DFT results

Formula, Space group, experiment, Theory, Computed bandgap [eV]
Zn₂NCl, "Pna2₁, #33", band gap = 3.21 eV, HSE, 3.6
ordered RhSb₀.₅As₀.₅, "P2₁/m, #11", -, HSE, 0.0